{"compound": "TiVO4", "space_group": "#7", "method": "DFT-LDA", "DOS near EF (about ±0.4 eV) [states/eV per atom]": 0.395, "spin polarization ratio near the Fermi energy [%]": 70.18, "max. atomic spin moment ms [μB]": 0.712}
{"compound": "HfTi4Cr2N7", "space_group": "#160", "method": "GGA-PBEsol", "DOS near EF (about ±0.4 eV) [states/eV per atom]": 0.468, "spin polarization ratio near the Fermi energy [%]": 13.67, "max. atomic spin moment ms [μB]": 2.412}
{"compound": "NiCo2CuAl2", "space_group": "#115", "method": "AM05", "DOS near EF (about ±0.4 eV) [states/eV per atom]": 1.276, "spin polarization ratio near the Fermi energy [%]": -11.65, "max. atomic spin moment ms [μB]": 1.684}
{"compound": "CsCl-type MnHg", "space_group": "Pm-3m", "system": "-3% biaxial strain in the (111) plane", "method": "DFT-LDA", "DOS near EF (about ±0.4 eV) [states/eV per atom]": 0.688, "max. atomic spin moment ms [μB]": 3.619, "measured": "unstrained MnHg (Pm-3m): ordered moment 3.7 μB (powder, for Mn, neutron diffraction)"}
{"compound": "Mo4InS8", "space_group": "#216", "method": "rev-vdW-DF2", "remark": "doubtful", "DOS near EF (about ±0.4 eV) [states/eV per atom]": 0.372, "spin polarization ratio near the Fermi energy [%]": -21.99}
{"compound": "NiCo2Se4", "space_group": "#227", "system": "in the unit cell of NiCo2S4", "method": "MS2", "DOS near EF (about ±0.4 eV) [states/eV per atom]": 0.334}
{"compound": "TaNb6N7", "space_group": "#148", "system": "external pressure of 3 GPa", "method": "r²SCAN", "DOS near EF (about ±0.4 eV) [states/eV per atom]": 0.395}
{"compound": "WMo7N8", "space_group": "#156", "system": "+1% (0001) biaxial strain, out-of-plane dimension fixed", "method": "GGA-PBEsol", "DOS near EF (about ±0.4 eV) [states/eV per atom]": 0.395, "strain energy Es [meV atom⁻¹]": 4.617, "⟨σ∥⟩ (tension positive) [GPa]": 7.563}
{"compound": "TaTe2", "space_group": "Pnma", "method": "PBE+D3(BJ)", "DOS near EF (about ±0.4 eV) [states/eV per atom]": 0.487}
{"compound": "PbSi3C2Ge2", "space_group": "#6", "system": "+2% axial strain along [001] at fixed cross-section", "method": "GGA-PBEsol", "DOS near EF (about ±0.4 eV) [states/eV per atom]": 0.208}
{"compound": "Zr4Nb2CN5", "space_group": "#6", "system": "+2% (100) biaxial strain, out-of-plane dimension fixed", "method": "GGA-PBE", "DOS near EF (about ±0.4 eV) [states/eV per atom]": 0.354}
{"compound": "Nb3MoS7Se", "space_group": "#156", "method": "GFN1-xTB (tight binding)", "DOS near EF (about ±0.4 eV) [states/eV per atom]": 0.726}
{"compound": "GeCo", "space_group": "#221", "system": "collinear AFM, moments changing sign from one (001) plane to the next", "method": "r²SCAN", "DOS near EF (about ±0.4 eV) [states/eV per atom]": 0.440, "max. atomic spin moment ms [μB]": 0.998}
{"compound": "W2Hf2S3Te5", "space_group": "#6", "system": "in the unit cell of W2Mo2S3Te5", "method": "GGA-PBE", "DOS near EF (about ±0.4 eV) [states/eV per atom]": 0.653}
{"compound": "W3ZrSe4Te4", "space_group": "#156", "method": "DFT-LDA", "DOS near EF (about ±0.4 eV) [states/eV per atom]": 0.283}
{"compound": "ZrPdNi2Si4", "space_group": "Pm", "system": "+1.5% biaxial strain in the (001) plane", "method": "GGA-PBE", "DOS near EF (about ±0.4 eV) [states/eV per atom]": 0.430}
{"compound": "shandite Co3Sn2S2", "system": "spin-unpolarized", "method": "GGA-PBE", "DOS near EF (about ±0.4 eV) [states/eV per atom]": 0.573}
{"compound": "Co3NiSi8", "space_group": "#221", "system": "biaxial ε∥ = -3%, (110) plane", "method": "GGA-PBE", "remark": "doubtful", "DOS near EF (about ±0.4 eV) [states/eV per atom]": 0.282}
{"compound": "La2C3", "space_group": "I-43d", "method": "r²SCAN", "DOS near EF (about ±0.4 eV) [states/eV per atom]": 0.621}
{"compound": "Al4HfZrC5", "space_group": "R3m", "system": "-3% biaxial strain in the (11-20) plane, other dimensions held", "method": "r²SCAN", "DOS near EF (about ±0.4 eV) [states/eV per atom]": 0.138}
{"compound": "CoNi2Al3", "space_group": "C2/m", "method": "GGA-PBE", "DOS near EF (about ±0.4 eV) [states/eV per atom]": 0.614, "energy per atom referenced to the P21/m atomic arrangement [meV atom⁻¹]": 8.854}
{"compound": "FeGe2", "space_group": "#69", "system": "biaxial ε∥ = -1%, (110) plane", "method": "GGA-PBE", "remark": "doubtful: the run may have ended in a false, metastable or unconverged electronic or spin state", "DOS near EF (about ±0.4 eV) [states/eV per atom]": 0.443, "max. atomic spin moment ms [μB]": 1.279, "measured": "unstrained FeGe2 (tetragonal Al2Cu type, I4/mcm): ordered moment 1.2 μB (for Fe)"}
{"compound": "MnZn4", "space_group": "#229", "system": "uniaxial strain ε = +2% along [001]", "method": "LDA (VWN)", "remark": "not the ground state; doubtful", "DOS near EF (about ±0.4 eV) [states/eV per atom]": 0.773}
{"compound": "V2TaMoO8", "space_group": "#65", "system": "-2.25% axial strain along [100] at fixed cross-section", "method": "GGA-PBE", "DOS near EF (about ±0.4 eV) [states/eV per atom]": 0.491, "spin polarization ratio near the Fermi energy [%]": 73.63, "max. atomic spin moment ms [μB]": 1.517, "strain energy Es [meV atom⁻¹]": 10.07, "applied uniaxial stress (σ > 0 for tension) [GPa]": -12.66}